Task: estimate the DD-r²SCANH result for ordered BiBr2I0.5Cl0.5 (Cm).
Answer: calculated E_gap 4.33 eV

Task: estimate the BEEF-vdW result for ordered LaGe0.5Si0.5 (Amm2).
Answer: calculated E_gap 0.00 eV

Q: What does rSCAN give for Mo2CrS2Se4 (P3m1) (-3% biaxial strain in the (0001) plane, other dimensions held) (remark: not the ground state; doubtful: the gap is so narrow that the bands may be crossed or inverted)?
A: The calculated E_gap is 0.02 eV.

Task: estimate the GGA-PBEsol result for Cr1 Mo3 (Immm) (-1% equibiaxial strain in (001)).
Answer: calculated E_gap 0.00 eV

Q: What does HSE06 give for ordered Cs0.5Rb0.5Mg0.75Cd0.25P (Fmm2)?
A: The calculated E_gap is 1.90 eV.

Task: estimate the HSE06 result for ordered Sc0.6Ga0.2Al0.2N (R3m).
Answer: calculated E_gap 3.50 eV

Q: What does ωB97X give for CsRbCaH4 (I4mm)?
A: The calculated E_gap is 9.00 eV.

Task: estimate the GLLB-SC result for Cd1 Te1.
Answer: calculated E_gap 1.33 eV
In experiments on Cd1 Te1 (F-43m), the band gap is 1.44 eV (cubic, direct).

Task: estimate the HSE06 result for RbCsCd2As2 (P-3m1).
Answer: calculated E_gap 0.40 eV

Task: estimate the rVV10 result for Cd1 Ta1 Ti2 (Fm-3m).
Answer: calculated E_gap 0.00 eV

Task: estimate the GGA-PBEsol result for C3 N6 Y2 (C2/m) (-2.4% equibiaxial strain in (001)).
Answer: calculated E_gap 2.25 eV

Q: What does HSE06 give for ordered Ca3Mg0.5Cd1.5In (I4mm)?
A: The calculated E_gap is 0.00 eV.

Task: estimate the HSE06 result for Ir2 Ru4 Ta1 W1 (C2/m).
Answer: calculated E_gap 0.00 eV

Q: What does HSE06 give for Sr3Bi2O8 (R-3m)?
A: The calculated E_gap is 2.89 eV.

Task: estimate the r²SCANh result for In1 Rb1 Se1 (Cmcm) ([010] axis strained by +2%, remaining dimensions unchanged).
Answer: calculated E_gap 0.52 eV

Task: estimate the HSE06 result for Cd1 O6 Ra2 Se1 (Fm-3m) (lattice parameters set to Ra2ZnSeO6 values).
Answer: calculated E_gap 1.94 eV

Task: estimate the LDA result for Br2 Ca1 Cd1 (R-3m).
Answer: calculated E_gap 1.73 eV

Q: What does GGA-PBEsol give for ordered SnSe0.75Te0.25 (R-3m) (+1.5% equibiaxial strain in (0001))?
A: The calculated E_gap is 0.00 eV.

Q: What does GGA-PBEsol give for C1 Hf1 Sc2 Sn1 (P4/mmm)?
A: The calculated E_gap is 0.00 eV.

Task: estimate the HSE06 result for ordered SrSe0.5S2.5 (P1).
Answer: calculated E_gap 1.83 eV

Q: What does HSE06 give for monoclinic AlNbO4?
A: The calculated E_gap is 5.12 eV.

Q: What does OFR2 give for Au2 Zn1 Zr1 (P4/mmm)?
A: The calculated E_gap is 0.00 eV.

Q: What does evGW0@r²SCAN give for chalcopyrite BeSiAs2 (I-42d)?
A: The calculated E_gap is 1.70 eV.

Q: What does HSE12 give for MoSi2-type Au2Al (I4/mmm) (+1% biaxial strain in the (001) plane)?
A: The calculated E_gap is 0.00 eV.
Experiment gives unstrained Au2Al (phase not stated) a band gap of 0 eV (metallic, no gap).

Q: What does r²SCAN+D3(BJ) give for HfZr2S2Se4 (P3m1) (+1.5% biaxial strain in the (0001) plane, other dimensions held)?
A: The calculated E_gap is 0.83 eV.

Q: What does HSE06 give for ordered FeNi2Mg0.5Hg0.5N (I4/mmm)?
A: The calculated E_gap is 0.00 eV.

Task: estimate the r²SCAN result for C2 Cu1 Na1 (P4/mmm).
Answer: calculated E_gap 1.08 eV

Task: estimate the r²SCAN-L result for ordered Ta0.5Nb0.5WC (P3m1).
Answer: calculated E_gap 0.00 eV

Q: What does LDA give for Ni2 P1 (I4/mcm) (at 8 GPa)?
A: The calculated E_gap is 0.00 eV.
Measurements on Ni2 P1 (P-62m) at ambient pressure find a band gap of 0 eV (metallic, no gap).

Task: estimate the optB88-vdW result for Al1 Pd1 (P213) (+1% equibiaxial strain in (001)).
Answer: calculated E_gap 0.00 eV

Q: What does DD-r²SCANH give for InAlP2 (P3m1)?
A: The calculated E_gap is 2.31 eV.
In the lab, Al0.5In0.5P (alloy, F-43m) shows a smallest direct gap of 2.69 eV (film, 5 K).

Q: What does HSE12s give for Cu1 Ir1 Mg1 Sc1 (F-43m)?
A: The calculated E_gap is 0.00 eV.